NaNbO3 (R3m) by PBEsol -> volume 12.3 Å³ per atom; vs experiment: NaNbO3 (Pbcm): volume 11.88 Å³/atom (diffraction)
YSc₄N₅ (Immm, No. 71), -1.5% biaxial strain in the (001) plane by PET-OMat-S (machine-learned potential) -> volume 11.9 Å³ per atom
ordered TiSi₀.₇₅Ge₀.₂₅ (Pmmm, No. 47), -2% biaxial strain in the (010) plane by PBEsol -> lattice constant a 3.556 Å, lattice constant b 4.334 Å, lattice constant c 14.87 Å, density 5.048 g/cm³, mean distance to the nearest neighbour 2.566 Å, shortest distance from Si to its first shell of neighbours 2.548 Å
TiSnS₂Se₂ (P3m1, No. 156) by r²SCAN+D3(BJ) -> volume 22.7 Å³ per atom
Mg₂ZnO₃ (P3̄m1, No. 164), +1% biaxial strain in the (11-20) plane, other dimensions held by rigid-ion Morse (force field) -> energy relative to the unstrained cell 2.388 meV/atom, mean in-plane stress, positive in tension 3.984 GPa
ordered Sn₀.₁₂₅Ge₀.₈₇₅Se (Cm, No. 8), +2.4% biaxial strain in the (001) plane by r²SCAN+rVV10 -> longest distance from Se to its first shell of neighbours 2.775 Å, strain normal to the (001) plane -1.196 %
Te₂MoO₉ (Cmmm, No. 65) by PW91 (remark: doubtful: the gap is so narrow that the bands may be inverted) -> electron effective mass 0.35 electron masses
Zn₂PbAs (Pm, No. 6) by revPBE -> density of states within about 0.2 eV of the Fermi level 0.408 states/eV per atom, mean Fermi velocity 8.170 10⁵ m/s